| Formula | Space group | Case | Functional | Result | measured |
|---|---|---|---|---|---|
| NF3 | R3m | (32-51) surface | r2SCAN+rVV10 | surface energy σ 0.1 J/m² | - |
| GaAl3N4 | R3m | - | HSE06 | calculated minimum vertical gap between the valence and conduction bands 4.47 eV; calculated band-gap energy (incl. SOC) 4.16 eV; calculated density 4.03 g cm⁻³; decomposition energy ΔEd (compound minus competing phases) 27 meV per atom | Al0.75Ga0.25N (alloy, wurtzite, P63mc): band gap 5.25 eV (film, 300 K, deep-UV photoluminescence); GaAl3N4 (alloy, P63mc): band gap 5.2 eV (film, doped, 295 K, photoluminescence) |
| Mg3BeGa4Mo3O16 | P63mc | no spin | HSE06 | calculated Eg 3.1 eV | - |
| Rb3Cu2ZnF9 | Cmcm | - | r²SCAN | V/N 14 Å³/atom | - |
| Bi2Sb2Te | R-3m | - | r2SCAN+rVV10 | net magnetic moment μ 0.0 μB/atom | - |
| ordered Hg0.25Cd0.5Zn0.25Se | I-4 | - | HSE06 | calculated Eg 1.2 eV | - |
| HfIrAs | Pnma | - | r2SCAN+rVV10 | net magnetic moment μ 0.0 μB/atom | - |
| Ca3PbTe4 | Pmmm | - | Boltzmann transport at a constant relaxation time (r2SCAN's bands fitted to HSE06's, with spin-orbit coupling) | m*_cond (p = 10²¹ cm⁻³, T = 600 K) 0.48 m0; thermopower at 600 K for hole doping of 10²¹ cm⁻³ within the constant scattering time approximation 76 μV K⁻¹; ratio of the maximum n-type power factor along the best axis to the worst-axis power factor at the same carrier concentration and 600 K 182.2; thermoelectric power factor (PF) anisotropy ratio, best/worst axis, with hole doping optimised for the best axis (T = 600 K) 15.9; complexity factor Nv*K* for n-type doping of 10²¹ carriers/cm³ at 600 K 2.2; Nv*K* (p = 10²¹ cm⁻³, T = 600 K) 4.5 | - |